{"formula": "InSb (indium antimonide)", "xc": "PBE", "remark": "without LO-TO splitting", "highest optical phonon frequency at Γ [1/cm]": 166, "experimental value": "highest zone-centre phonon = 184.8 cm⁻¹"}
{"formula": "ZnNiMg", "sg": "Imma", "xc": "SevenNet-l3i5 (machine-learned potential)", "remark": "without LO-TO splitting", "highest optical phonon frequency at Γ [1/cm]": 334}
{"formula": "fluorite titanium dioxide", "sg": "Fm-3m", "xc": "LDA", "remark": "without LO-TO splitting", "highest optical phonon frequency at Γ [1/cm]": 594, "experimental value": "TiO2 (rutile, P42/mnm): highest zone-centre phonon = 826 cm⁻¹ (B2g, highest Raman-active mode)"}
{"formula": "In7BP6As2", "sg": "Pm", "xc": "GFN1-xTB (tight binding)", "remark": "without LO-TO splitting", "highest optical phonon frequency at Γ [1/cm]": 564}
{"formula": "ordered Cd0.25Hg0.75Te", "sg": "P-4m2", "xc": "WC", "remark": "without LO-TO splitting", "highest optical phonon frequency at Γ [1/cm]": 159}
{"formula": "Ni2RuCoSi4", "sg": "Pm", "xc": "MACE-MPA-0 (machine-learned potential)", "remark": "without LO-TO splitting", "highest optical phonon frequency at Γ [1/cm]": 384}
{"formula": "BiLi3Te3", "sg": "R3c", "xc": "PBEsol", "remark": "without LO-TO splitting", "highest optical phonon frequency at Γ [1/cm]": 359}
{"formula": "cassiterite (tin dioxide)", "case": "uniaxial strain ε = +1.5% along [001]", "xc": "revPBE", "remark": "without LO-TO splitting", "highest optical phonon frequency at Γ [1/cm]": 674, "experimental value": "unstrained SnO2 (rutile, P42/mnm): highest zone-centre phonon = 779.5 cm⁻¹ (powder, 80 K, Raman spectroscopy)"}
{"formula": "SrIrCd4", "sg": "Pmma", "xc": "PET-MAD-S 1.6 (machine-learned potential)", "remark": "without LO-TO splitting", "highest optical phonon frequency at Γ [1/cm]": 197}
{"formula": "WMoO4", "sg": "P-6m2", "case": "-2% biaxial strain in the (0001) plane", "xc": "PET-OMat-S+D3(BJ) (machine-learned potential)", "remark": "without LO-TO splitting", "highest optical phonon frequency at Γ [1/cm]": 750}
{"formula": "ZnO", "sg": "F-43m", "xc": "PET-OMat-S (machine-learned potential)", "remark": "without LO-TO splitting", "highest optical phonon frequency at Γ [1/cm]": 362, "experimental value": "ZnO (P63mc): highest zone-centre phonon = 551.7 cm⁻¹ (single crystal, 10 K, inelastic neutron scattering)"}
{"formula": "NbMo2", "sg": "P-3m1", "case": "+1.2% biaxial strain in the (0001) plane", "xc": "r2SCAN", "remark": "without LO-TO splitting", "highest optical phonon frequency at Γ [1/cm]": 230}